{"formula": "cubic Sb1 Ti3", "sg": "Pm-3n, cubic", "xc": "PBEsol+SOC", "D(E) averaged from about 0.2 eV below to about 0.2 eV above E_F [states/eV per atom]": 1.632}
{"formula": "Ti2AlC MAX phase", "case": "-1% biaxial strain in the (0001) plane", "xc": "DFT (PBEsol)", "ρ_ab (phonon-limited, 300 K) [μΩ·cm]": 8.336, "e-ph resistivity at 300 K (I ∥ c) [μΩ·cm]": 33.35, "dimensionless electron–phonon coupling λ_el-ph": 0.154, "electron mean free path λ (300 K) [nm]": 15.94, "experiment": "unstrained Ti2AlC (P63/mmc): resistivity = 40 μΩ cm (ceramic), resistivity = 23 μΩ cm (300 K)"}
{"formula": "B4 ZnO", "xc": "DFT (PBEsol)", "lattice parameter along the a axis [Å]": 3.231, "c-axis length [Å]": 5.216, "crystallographic density D_x [g/cm^3]": 5.731, "avg. NN distance r_NN [Å]": 1.970, "shortest Zn–X distance (X in the first shell) [Å]": 1.970, "distance from Zn to its farthest first-shell neighbor [Å]": 1.977, "experiment": "a = 3.25, c = 5.206 Å, density = 5.606 g/cm³ (zincite)"}
{"formula": "ZrSiSe", "sg": "P4/nmm", "xc": "DFT (PBEsol)", "crystallographic density D_x [g/cm^3]": 6.081, "lattice parameter along the a axis [Å]": 3.589, "average distance from the Zr site to its 9 nearest neighbors [Å]": 2.803, "experiment": "density = 5.98 g/cm³ (tetragonal, X-ray density), a = 3.624, c = 8.36 Å (diffraction)"}
{"formula": "tetragonal Au1 Na2", "sg": "I4/mcm, tetragonal", "xc": "r2SCAN meta-GGA", "ρλ product along [001] [10⁻¹⁶ Ω m²]": 9.004}
{"formula": "tetragonal Ca1 P2 Pd2", "sg": "I4/mmm, tetragonal", "xc": "DFT (PBEsol)", "ρ_ab (phonon-limited, 300 K) [μΩ·cm]": 27.38, "e-ph resistivity at 300 K (I ∥ c) [μΩ·cm]": 10.68, "dimensionless electron–phonon coupling λ_el-ph": 0.422, "electron mean free path λ (300 K) [nm]": 7.845, "experiment": "electron–phonon coupling constant = 0.46 (single crystal, by McMillan's formula)"}
{"formula": "AlB2-type ZrB2", "sg": "P6/mmm", "case": "at 2.5 GPa", "xc": "DFT (PBEsol)", "relative volume change [%]": -0.974}
{"formula": "tetragonal C2 Hf1 Nb1", "sg": "P4/mmm, tetragonal", "xc": "PET-OMAD-S (machine-learned potential)", "polycrystalline shear wave velocity [km s⁻¹]": 3.884, "Debye characteristic temperature from elastic data [K]": 567.0}